[PBE+D3(BJ)] NbSn2S6 (space group P-3m1), on the lattice of VSn2S6: density of states within about 0.2 eV of the Fermi energy = 0.263 states/eV per atom
[r2SCAN] Al4AsSb3 (space group #65), P = 6 GPa: density of states within about 0.2 eV of the Fermi energy = 0.406 states/eV per atom
[PBEsol] Au4NBr (space group #119), at the lattice parameters of Au4NCl: density of states within about 0.2 eV of the Fermi energy = 0.200 states/eV per atom
[revPBE] dimolybdenum nitride (space group #166): density of states within about 0.2 eV of the Fermi energy = 0.581 states/eV per atom, Fermi velocity averaged over the Fermi surface = 3.950 10⁵ m/s
[PBE] Ru2RhPt (space group #156): density of states within about 0.2 eV of the Fermi energy = 1.225 states/eV per atom
[PBE] ZrTiTe4, two-dimensional structure: density of states within about 0.2 eV of the Fermi energy = 0.416 states/eV per atom
[PBE] hcp Mg (space group P63/mmc) (remark: doubtful): density of states within about 0.2 eV of the Fermi energy = 0.382 states/eV per atom
[PBE+D3(BJ)] NbMoS4 (space group P-6m2): density of states within about 0.2 eV of the Fermi energy = 0.428 states/eV per atom
[optB86b-vdW] TaNb3N4 (space group #187): density of states within about 0.2 eV of the Fermi energy = 0.081 states/eV per atom
[PBE] fct iron platinum, (001) biaxial strain, ε∥ = +1.6%, ε⊥ = 0: density of states within about 0.2 eV of the Fermi energy = 0.714 states/eV per atom, Fermi velocity averaged over the Fermi surface = 4.629 10⁵ m/s, spin polarisation near the Fermi level = -47.28 %, largest local spin magnetic moment μ_spin = 3.010 μ_B, elastic strain energy = 9.417 meV per atom, average in-plane stress (σxx + σyy)/2 (tensile > 0) = 6.324 GPa; vs expt.: FePt (P4/mmm): ordered moment = 2.8 μB (for Fe, by neutron diffraction, on a bulk sample)
[rSCAN] WC-type niobium nitride, P = 3 GPa: density of states within about 0.2 eV of the Fermi energy = 0.088 states/eV per atom
[WC] MgPb (space group P63/mmc): density of states within about 0.2 eV of the Fermi energy = 0.502 states/eV per atom, Fermi velocity averaged over the Fermi surface = 8.283 10⁵ m/s
[PBE] Hf2ZrSe4Te2 (space group #12): density of states within about 0.2 eV of the Fermi energy = 0.162 states/eV per atom
[SCAN] Co3Ni3Sb2 (space group #99): density of states within about 0.2 eV of the Fermi energy = 0.842 states/eV per atom, spin polarisation near the Fermi level = -28.76 %, largest local spin magnetic moment μ_spin = 1.284 μ_B
[r2SCAN] PtZnSeTe (space group #123), +2.4% strain along the [110] axis, no transverse cell relaxation: density of states within about 0.2 eV of the Fermi energy = 0.291 states/eV per atom, Fermi velocity averaged over the Fermi surface = 10.86 10⁵ m/s, uniaxial stress σ (positive in tension) = 4.272 GPa
[PBE] Zn4ZrBi2As2 (space group P4/mmm): density of states within about 0.2 eV of the Fermi energy = 0.395 states/eV per atom
[PW91] Co4HfZrSi4 (space group #65), under +1.8% shear between [010] and [100]: density of states within about 0.2 eV of the Fermi energy = 0.497 states/eV per atom
[PBE] Mg4In2SbAs (space group P4/mmm), on the lattice of Li4In2SbAs (remark: doubtful): density of states within about 0.2 eV of the Fermi energy = 0.428 states/eV per atom
[WC] B2 MgSc (space group #221): density of states within about 0.2 eV of the Fermi energy = 1.238 states/eV per atom, Fermi velocity averaged over the Fermi surface = 3.185 10⁵ m/s, Hill shear modulus = 29.42 GPa, E_Hill = 74.06 GPa, stiffness matrix element C11 = 65.75 GPa, stiffness matrix element C12 = 43.81 GPa
[LDA] BC2As (space group #25), (100) biaxial strain, ε∥ = +2%, ε⊥ = 0: density of states within about 0.2 eV of the Fermi energy = 0.027 states/eV per atom, elastic strain energy = 14.41 meV per atom, average in-plane stress (σxx + σyy)/2 (tensile > 0) = 12.51 GPa
[SCAN] ReMoO6 (space group #123), P = 2.5 GPa: density of states within about 0.2 eV of the Fermi energy = 0.156 states/eV per atom
[r²SCAN+rVV10] ScVBr6 (space group #162): density of states within about 0.2 eV of the Fermi energy = 0.670 states/eV per atom, spin polarisation near the Fermi level = 100 %, largest local spin magnetic moment μ_spin = 1.945 μ_B
[optB88-vdW] NbWS2Se2 (space group #187), -1.5% [11-20] uniaxial strain: density of states within about 0.2 eV of the Fermi energy = 0.483 states/eV per atom
[PBEsol] LaIrSi3 (space group #107), (001)-plane biaxial strain: -2%: density of states within about 0.2 eV of the Fermi energy = 0.309 states/eV per atom, elastic strain energy = 10.61 meV per atom, average in-plane stress (σxx + σyy)/2 (tensile > 0) = -4.932 GPa
[PBEsol] TaNbVN3 (space group #174), (11-20)-plane biaxial strain: +1% (remark: doubtful): density of states within about 0.2 eV of the Fermi energy = 0.196 states/eV per atom
[LAK] Ru6GeAs (space group #166): density of states within about 0.2 eV of the Fermi energy = 1.125 states/eV per atom
[WC] Cs2AgGaCl6 (space group #123): density of states within about 0.2 eV of the Fermi energy = 0.111 states/eV per atom
[r²SCAN+rVV10] Li4NbO4 (space group I4/m), at 16 GPa: density of states within about 0.2 eV of the Fermi energy = 0.025 states/eV per atom
[r²SCAN+rVV10] Ta2V3CN4 (space group P3m1): density of states within about 0.2 eV of the Fermi energy = 0.344 states/eV per atom
[LAK] Pb2CGe (space group P3m1): density of states within about 0.2 eV of the Fermi energy = 0.260 states/eV per atom
[optB86b-vdW] ZrTi2N3 (space group #164): density of states within about 0.2 eV of the Fermi energy = 0.360 states/eV per atom
[PW91] Sc2Ni2Sn (space group P4/mbm): density of states within about 0.2 eV of the Fermi energy = 0.702 states/eV per atom